Simulation summary

| crystal | symmetry | system | method | remark | calculated band gap [eV] | measured |
|---|---|---|---|---|---|---|
| In2AlP3 | Imm2 | - | HSE06@PBE | - | 2.13 | - |
| FeNi (11-20) | P-6m2 | 8.8 Å slab | PBE | - | 0.00 | - |
| cinnabar-type mercury telluride | - | - | HSE06@PBE | - | 0.85 | HgTe (phase not stated): band gap = 0.0 eV (zero-gap material) |
| ordered Hf0.5Ti0.5O2 (100) | Pmn21 | 5.9 Å slab | HSEsol | - | 5.73 | Hf0.5Ti0.5O2 (orthorhombic, Pbcn): optical gap = 3.42 eV (film, annealed, indirect allowed transition, XPS Hf:Ti 0.38:0.62, optical absorption) |
| ordered Hf0.25Ti0.75O2 | P1 | - | LDA | - | 2.25 | - |
| BiInSe2Te | R3m | ultrathin sheet, 2-layer slab | HSE06@PBE | - | 1.09 | - |
| WTiC2 | R-3m | (11-20) surface, 7.6 Å film | PBE | - | 0.00 | - |
| RuCoAl | I4mm | - | PBE | - | 0.00 | - |
| moganite (silica) | - | (001)-oriented surface, 3.4 Å slab | HSE06@PBE | - | 6.74 | bulk SiO2 (quartz, P3121): band gap = 9.3 eV (single crystal, 298 K, indirect) |
| MnBi2Se2Te2 | R3m | ultrathin sheet, 2-layer slab | LDA | - | 0.22 | - |
| ordered Ga0.2Al0.8P0.8As0.2 (010) | Cm | 7.9 Å slab | HSE06@PBE | - | 2.09 | - |
| Cs2FI | P4/mbm | - | HSE06 | - | 4.26 | - |
| Hf2TiC3 | P-3m1 | - | LDA | - | 0.00 | - |
| NaBiS2 | R-3m | (11-20) surface, 4.1 Å film | revPBE | - | 2.35 | NaBiS2 (alloy, Fm-3m): band gap = 1.4 eV (nanostructure, optical absorption) |
| ordered Ta0.5Nb0.5Fe2Al | R-3m | - | PBEsol | - | 0.22 | - |
| Sc2SeTe2 | R-3m | ultrathin sheet, 3-layer slab | PBE+D3(BJ) | - | 0.00 | - |
| Cs2MoTlF6 (110) | Fm-3m | 13.5 Å slab | LDA | - | 0.84 | - |
| PdPtTe2 | P21/m | - | rev-vdW-DF2 | - | 0.00 | - |
| MgAl5 | - | (010) thin film, approximately 7 Å thick, {110} in cubic notation | r2SCAN+SOC | - | 0.00 | - |
| B2 rubidium bromide (110) | - | 11.5 Å slab | PBE0@PBE | - | 5.59 | bulk RbBr (Fm-3m): band gap = 7.7 eV (single crystal) |
| hexagonal sodium antimonide | P63/mmc | - | GW (G0W0 from PBE) | - | 1.04 | band gap = 1.1 eV (hexagonal, Na3As type, n-type) |
| AuGa | - | (001) thin film, ≈10 Å thick, Ga → Sn substitution at the outermost Ga sites | PBE | - | 0.00 | - |
| ordered SnS1.5Se0.5 | Ima2 | - | PBE+D3 | - | 0.83 | - |
| Li4Mg | C2/m | - | WC | - | 0.00 | - |
| CsCl-type PtAl (110) | - | 10.9 Å slab | PBE | - | 0.00 | bulk PtAl (cubic chiral B20 (FeSi type), P213): band gap = 0 eV (metallic, no gap) |
| α-PbO2-type GeO2 | Pbcn | (010) surface, 5.4 Å film | PBE0@PBE | - | 3.93 | bulk GeO2 (rutile, P42/mnm): optical gap = 5.35 eV (direct-allowed transition) |
| Li3As | Fm-3m | (110) surface, 15.2 Å film | HSE03 | - | 1.59 | - |
| vanadium aluminum carbide MAX phase (10-10) | - | 10.0 Å slab | r2SCAN | - | 0.00 | bulk V2AlC (MAX phase, P63/mmc): band gap = 0 eV (a metal, no gap) |
| zinc silicon nitride (ZnSiN2) | R3m | (11-20)-oriented surface, 9.2 Å slab | HSE06@PBE | - | 2.57 | - |
| Sr4CuCoN4 (100) | C2/m | 12.4 Å slab | PBEsol | doubtful: the gap is so narrow that the bands may be crossed or inverted | 0.12 | - |
| ScInN2 | P4/mmm | (110) surface, 9.1 Å film | PBE0 | doubtful: the step to a band edge, which was taken from another method's bands, may not hold here | 1.64 | - |
| PbCdS2 (100) | Pmn21 | 3.9 Å slab | HSE06 | - | 2.15 | - |